Computed values

- Y2HfGeO7 [Cm]: MACE-MPA-0 (machine-learned potential) volume 15.5 Å³/atom
- coloradoite (mercury telluride): rSCAN volume 35.7 Å³/atom [measured: volume 33.85 Å³/atom (diffraction)]
- α-quartz germanium dioxide [P3$_{2}$21]: AM05 volume 14.0 Å³/atom [measured: volume 13.54 Å³/atom (298 K, diffraction)]
- Lu$_{2}$Co$_{3}$Si$_{5}$ [C2/c]: PBE volume 14.4 Å³/atom
- L12 TaCo$_{3}$: PBEsol volume 11.5 Å³/atom [measured: volume 12.36 Å³/atom (diffraction)]
- In3GaNSb3 [Amm2]: r2SCAN volume 27.9 Å³/atom
- Co4HfZrSi4 [Cmmm]: PBE volume 13.4 Å³/atom
- Mo$_{2}$NbN$_{3}$ [P-6]: SevenNet-0 (machine-learned potential) volume 11.2 Å³/atom